{"compound": "C8H10N2O3", "space_group": "Cc", "system": "pressurized to 2 GPa", "lab value": "C8H10N2O3 (Cc) at ambient pressure: volume = 10.17 Å³/atom (223 K, diffraction)", "method": "r2SCAN+D3(BJ)", "V/N [Å³ per atom]": 8}
{"compound": "Zr2WS2Se4", "space_group": "P3m1", "method": "r2SCAN+rVV10", "V/N [Å³ per atom]": 23}
{"compound": "SnIBr2", "space_group": "C2/m", "system": "biaxially strained by -3% in the (001) plane", "method": "HSE06+D3", "V/N [Å³ per atom]": 45}
{"compound": "Pb2Cr3As2O2", "space_group": "I-4m2", "method": "DFT-PBEsol", "V/N [Å³ per atom]": 16}
{"compound": "LiMgLa2Ru2Si4", "space_group": "C222", "method": "DFT-PBEsol", "V/N [Å³ per atom]": 18}
{"compound": "As2Se3", "space_group": "C2/m", "lab value": "volume = 23.13 Å³/atom (diffraction)", "method": "rev-vdW-DF2", "V/N [Å³ per atom]": 24}
{"compound": "PbNiBiF", "space_group": "P4/nmm", "system": "+0.75% uniaxial strain along [001]", "method": "PET-OMAD-S (machine-learned potential)", "V/N [Å³ per atom]": 20}
{"compound": "A-type Y2O3", "space_group": "P-3m1", "system": "uniaxial strain ∥ [11-20]: -2%", "lab value": "unstrained Y2O3 (Ia-3): volume = 14.81 Å³/atom (diffraction)", "method": "hybrid DFT (HSE06)", "V/N [Å³ per atom]": 13}
{"compound": "Ta2Ir5RuSi4", "space_group": "I4/mmm", "method": "hybrid DFT (HSE06)", "V/N [Å³ per atom]": 14}
{"compound": "Zr2NiGeSi", "space_group": "C2/m", "system": "biaxially strained by +2.4% in the (001) plane", "method": "DFT-PBEsol", "V/N [Å³ per atom]": 17}
{"compound": "Nb6MoRu", "space_group": "Cmmm", "method": "DFT-PBEsol", "V/N [Å³ per atom]": 17}
{"compound": "Mn6C", "space_group": "P-31m", "method": "MACE-MPA-0 (machine-learned potential)", "V/N [Å³ per atom]": 10}